Computed values

| Compound | Symmetry | Case | Functional | Remark | Result | expt. |
|---|---|---|---|---|---|---|
| Co2Fe3 | P4/mmm, no. 123 | - | LDA | - | theoretical band-gap energy 0.00 eV | - |
| Ge2Si10H3 | - | ultrathin sheet, H → Br in the outermost H layer | PBEsol | - | E_vac − E_CBM 4.72 eV | - |
| CoFe2Mn3 | - | (010)-oriented film, thickness ≈ 8 Å, indices referred to the ordered cell, Cr substituted for the outermost Mn | PBEsol | doubtful | electron work function 4.97 eV | - |
| Ga4Zr8CN3 | P-3m1, no. 164 | neutral zirconium vacancy defect (site 4 of 4), 48-atom supercell, referenced to the pure elements | r²SCAN | - | defect formation energy 3.52 eV | - |
| Y2C2Se | P-1, no. 2 | - | HSE06 | - | density of states within about 0.4 eV of the Fermi energy 0.205 states/eV per atom | - |
| Tl2NaKCl8 | I-4, no. 82 | - | PBEsol | - | transverse sound velocity vt of the polycrystalline aggregate 1.127 km/s; Debye temperature (elastic) 124.3 K | - |
| PdIn2 | I4/mcm | neutral Pd vacancy, 24-atom cell, Pd-rich | r²SCAN | - | defect formation energy 1.60 eV | - |
| SnZrScC | P-6m2, no. 187 | neutral interstitial tin, 32-atom supercell, referenced to the pure elements | HSE06 | doubtful: it includes the strain energy of another functional's geometry | defect formation energy 4.23 eV | - |
| Ca3SiO | Imma, no. 74 | - | HSE06 | - | theoretical largest Eg near the Fermi energy 0.581 eV; theoretical electronic gap between occupied and empty levels 0.581 eV | band gap 0.87 eV (powder, diffuse reflectance) |
| Ti3C2Si MAX phase | - | substitutional germanium impurity at the carbon site, substituted fraction x = 1/16 | TM | - | density of states within about 0.4 eV of the Fermi energy 0.322 states/eV per atom | - |
| GaFe2Ru | F-43m, no. 216 | neutral ruthenium vacancy defect, 32-atom supercell, referenced to the pure elements | r²SCAN | - | defect formation energy 1.38 eV | - |
| Al3CoRu2 | P-3m1, no. 164 | - | r²SCAN | - | density of states within about 0.4 eV of the Fermi energy 0.667 states/eV per atom | - |
| Y3Sc4InN8 | R3m | - | HSE06 | - | theoretical largest Eg near the Fermi energy 1.226 eV; theoretical electronic gap between occupied and empty levels 1.226 eV | - |
| NbCuK2S4 (100) | Fddd, no. 70 | film thickness 5.5 Å | HSE06 | - | theoretical direct band gap 1.339 eV | - |
| GaNaK2I4 | P2/m, no. 10 | substitutional selenium impurity at the iodine site (next to 2 Ga, 3 K and 1 Na), 25% Se-doped | ωB97X | doubtful | cell spin magnetic moment 0.333 μ_B; maximum atom-resolved spin moment 0.122 μ_B | - |
| In7GaTe3Se5 | P3m1 | neutral Se vacancy (site 1 of 5), 48-atom cell | SOGGA11 | - | theoretical largest Eg near the Fermi energy 0.425 eV; theoretical electronic gap between occupied and empty levels 0.425 eV | - |
| SbP | R3m, no. 160 | ultrathin sheet, N = 2 layers | LDA | doubtful | electron work function 4.04 eV | - |
| MgHg2ZnTe4 | P3m1 | Au substituting for Zn, 1 in 4 | LDA | doubtful: it includes the strain energy of another functional's geometry | substitutional energy 1.23 eV | - |
| Sn5GeSi5C | Cm, no. 8 | - | r²SCAN | - | atomic volume 24.0 Å3/atom | - |
| AlCu2IrSc4 (10-10) | R-3m, no. 166 | film thickness 5.3 Å | r²SCAN | - | density of states within about 0.2 eV of the Fermi energy 0.820 states/eV per atom | - |
| Pd6Ba2BSb | C2/m, no. 12 | - | HSE12s | doubtful: the average over energy may be far from the value at the Fermi level itself, and can even change the other way | density of states within about 0.4 eV of the Fermi energy 0.393 states/eV per atom | - |
| c-Zr3N4 | I-43d, no. 220 | substitutional calcium impurity at the zirconium site, substituted fraction x = 1/12 | PET-OMat-S (machine-learned potential) | - | substitutional energy 3.70 eV | - |
| Al2Co3Ti | Cmmm, no. 65 | neutral aluminum vacancy defect (site 2 of 3), supercell of 36 atoms | PBEsol | - | average outward displacement of the defect's nearest neighbors 0.007 angstrom; maximum host-atom displacement 0.044 angstrom | - |
| Al2Ga4NP5 | P3m1, no. 156 | neutral interstitial gallium, supercell of 36 atoms | HSE06 | - | theoretical largest Eg near the Fermi energy 0.863 eV; theoretical electronic gap between occupied and empty levels 0.000 eV | - |
| CoLaBN (100) | P4/nmm, no. 129 | film thickness 12.9 Å | HSEsol+SOC | doubtful: it includes the strain energy of another functional's geometry | surface formation energy 2.09 J/m² | - |
| SrZrO3 | C2/c | (001) surface, 8.3 Å film | PBEsol | - | surface formation energy 0.94 J/m² | - |
| Zn5MgSTe5 | Pm, no. 6 | - | HSE06 | - | theoretical band-gap energy 1.91 eV | - |
| w-BN | - | substitutional platinum impurity at the boron site, substituted fraction x = 1/24 | r²SCAN | - | cell spin magnetic moment 0.999 μ_B; maximum atom-resolved spin moment 0.451 μ_B | - |
| Cd3MgTe4 | I-42m, no. 121 | neutral magnesium vacancy defect, supercell of 40 atoms | r²SCAN | - | average outward displacement of the defect's nearest neighbors -0.215 angstrom; maximum host-atom displacement 0.215 angstrom | - |
| B1 AlN | - | - | SevenNet-0 (machine-learned potential) | - | speed of sound (longitudinal, polycrystalline) 10.77 km/s; transverse sound velocity vt of the polycrystalline aggregate 6.085 km/s; Debye temperature (elastic) 991.7 K | AlN (P63mc): longitudinal speed of sound 10.72 km/s (ceramic, hot pressed, 1% porosity), transverse speed of sound 6360 m/s; AlN (wurtzite, P63mc): Debye temperature 1150 K |
| BiFe2SbO8 | Immm, no. 71 | - | PBEsol | not the ground state; doubtful | bulk elastic modulus 153 GPa | - |
| InZnAu4Sr (100) | I-4m2, no. 119 | film thickness 3.5 Å | r²SCAN | - | mean nearest-neighbour (NN) spacing 2.840 angstrom; geometric slab thickness excluding atomic radii 2.788 angstrom; minimum distance between any two atoms 2.677 angstrom | - |